Calculated properties

SrPbSe2 (R-3m, #166)
functional: PBEsol
density: 6.404 g/cm³
mean distance to the nearest neighbour: 3.084 Å
lattice constant a: 4.357 Å
lattice constant c: 21.43 Å
mean distance from the Sr site to its 6 nearest neighbours: 3.086 Å

ZrTe2 (P-3m1), +0.75% biaxial strain in the (0001) plane
functional: optB88-vdW
lowest optical phonon at the zone centre (negative if imaginary): 99.91 cm⁻¹

K2V2B2O7 (P-31c, #163)
functional: PBE+U
formation energy: -2.5 eV per atom

PdAu2In (P3m1), at 8 GPa
functional: PBEsol
density of states within about 0.2 eV of the Fermi level: 0.370 states/eV per atom
mean Fermi velocity: 7.488 10⁵ m/s

InFe3O6 (R3, #146), (0001) plane strained biaxially by +3%, remaining dimensions unchanged
functional: PET-OMat-S (machine-learned potential)
energy relative to the unstrained cell: 25.93 meV/atom
mean in-plane stress, positive in tension: 11.55 GPa

zinc germanium arsenide (ZnGeAs2) (R3m, #160)
functional: PET-OMAD-S (machine-learned potential)
volume: 23 Å³ per atom
observed: ZnGeAs2 (I-42d): volume = 22.40 Å³/atom (diffraction)

Sc2Zn2CP2 (P-6m2, #187), (0001)-plane biaxial strain: -2.4%
functional: PBE
lattice constant a: 3.718 Å
lattice constant c: 9.634 Å
density: 4.242 g/cm³
mean distance to the nearest neighbour: 2.244 Å
shortest distance from Sc to its first shell of neighbours: 2.147 Å
longest distance from Sc to its first shell of neighbours: 2.823 Å

cubic titanium carbide
functional: GFN1-xTB (tight binding)
bulk modulus: 273 GPa
observed: bulk modulus = 240 GPa

Sn2Ge5Si5 (P1, #1), [010]–[001] shear strain: +2.25%
functional: r2SCAN
energy relative to the unstrained cell: 1.548 meV/atom
shear stress: 0.916 GPa

Sb4S2TeSeI4 (Pm, #6)
functional: PBE+D3(BJ)
lattice constant a: 8.648 Å
lattice constant b: 4.110 Å
lattice constant c: 20.77 Å
density: 5.691 g/cm³
mean distance to the nearest neighbour: 2.792 Å
β of the conventional cell: 90.04 °

PrPd2Sb2 (I4/mmm, #139)
functional: r2SCAN
remark: doubtful: it includes the strain energy of another functional's geometry
formation energy: -0.9 eV per atom

Sn2SSe (P4/mmm, #123), uniaxial strain ∥ [100]: +0.8%
functional: SevenNet-0 (machine-learned potential)
volume: 26 Å³ per atom

FeInO3 (R32, #155), at a pressure of 4 GPa
functional: HSE06
magnetic moment: 0.0 μB per atom

hexagonal close-packed tungsten
functional: PW91
density of states within about 0.2 eV of the Fermi level: 1.012 states/eV per atom

Ag3Cu3Bi2 (Pmm2, #25), (001)-plane biaxial strain: -3%
functional: PBE
volume: 19 Å³ per atom

HfSiC2 (P6_3mc, #186)
functional: PET-OMat-S (machine-learned potential)
volume: 13 Å³ per atom

Al2InGa3N3P3 (P31m, #157)
functional: MACE-MPA-0 (machine-learned potential)
remark: without LO-TO splitting
highest zone-center phonon: 465 cm⁻¹

NbZr3O8 (P-4m2, #115), (001)-plane biaxial strain: -3%
functional: PBEsol
strain normal to the (001) plane: 1.700 %

CaMnO3 (Pm-3m), at 5 GPa
functional: PBE
magnetic moment: 0.0 μB per atom

NbV2O6 (P-3m1, #164), at the lattice parameters of NbZr2O6
functional: PBE
mean distance to the nearest neighbour: 2.079 Å
mean distance from the V site to its 8 nearest neighbours: 2.228 Å

La2Mn3AuSi4 (P-4m2, #115)
functional: LDA
remark: doubtful
magnetic moment: 0.5 μB per atom

Pb5C4Ge (R3m, #160), at a pressure of 3 GPa
functional: LDA
density of states within about 0.2 eV of the Fermi level: 0.191 states/eV per atom

Sb2Se2Te, nanosheet, strained +0.75% along both in-plane axes
functional: PBEsol
remark: doubtful
electron affinity: 4.9 eV

indium phosphide (InP) (P6_3/mmc, #194)
functional: PBEsol
density of states within about 0.2 eV of the Fermi level: 0.349 states/eV per atom
mean Fermi velocity: 6.977 10⁵ m/s
energy relative to the zinc blende structure: 243.0 meV/atom